DSH gives ordered Ga0.25Al0.75N (space group P3m1) (uniaxial [0001] strain of +1.5%, laterally clamped) a calculated direct gap Eg,dir of 5.164 eV. In the lab, Ga0.25Al0.75N (alloy, wurtzite, P63mc) shows a band gap of 5.25 eV (film, 300 K, deep-UV photoluminescence). PET-OMAD-S (machine-learned potential) predicts that Mg3Cd3S5Se (space group P3m1) has a lowest Γ-point phonon frequency excluding acoustic modes (imaginary reported as negative) of 27.80 cm⁻¹, an average κL at 300 K of 7.349 W m-1 K-1, a lattice thermal conductivity perpendicular to the c axis at 300 K of 8.960 W m-1 K-1, a c-axis lattice thermal conductivity at 300 K of 4.127 W m-1 K-1 and a direction-averaged lattice contribution to the thermal conductivity at 300 K with every element isotopically pure of 7.621 W m-1 K-1. Tersoff (force field) predicts that wurtzite Si0.5Ge0.5 (space group P63mc) (1 GPa) has a lowest Γ-point phonon frequency excluding acoustic modes (imaginary reported as negative) of 126.2 cm⁻¹. HSE06 gives SnB2ZrS3O3 (space group P1) a speed of sound (shear waves, polycrystal) of 2.340 km s⁻¹ and a ΘD (elastic) of 295.3 K. PBEsol gives strontium titanium trioxide (space group P21/m) (+3% uniaxial deformation along [001]) a ΔE vs. the undeformed cell of 2.743 meV/atom and an applied uniaxial stress (σ > 0 for tension) of 1.857 GPa. optB88-vdW predicts that Mn2CoMoO6 (space group R3) (remark: doubtful) has a net magnetization of 0.50 μB per atom. PBEsol predicts that Co4Pd (space group C2/m) has an atomic volume of 11.4 A^3/atom. HSE06 predicts that TiWNbC3 (space group P3m1) has a bulk modulus B0 of 336 GPa. MACE-MPA-0 (machine-learned potential) gives InGaNAs (space group P3m1) an atomic volume of 19.7 A^3/atom. r2SCAN+D3(BJ) gives MoSnS2Se2 (space group P-6m2) a lowest Γ-point phonon frequency excluding acoustic modes (imaginary reported as negative) of 26.38 cm⁻¹. LDA predicts that SnSb2S2Te2 (space group R3m) has a bulk modulus B0 of 45 GPa. HISS predicts that ordered MnIn0.5Ga0.5 (space group P4/mmm) has a net magnetization of 2.18 μB per atom. PET-MAD-S 1.6 (machine-learned potential) gives ordered Cs0.5K1.5S (space group P-4m2) a bulk modulus B0 of 19 GPa. PBEsol gives FrAgCu2Te2 (space group C2/m) an atomic volume of 35.3 A^3/atom. vdW-DF gives Na2LaTlI6 (space group R3) an atomic volume of 46.5 A^3/atom. SevenNet-0 (machine-learned potential) gives FeRu3Al4 (space group P4/mmm) (remark: without LO-TO splitting) a maximum zone-center phonon frequency (no LO-TO splitting) of 363 cm⁻¹.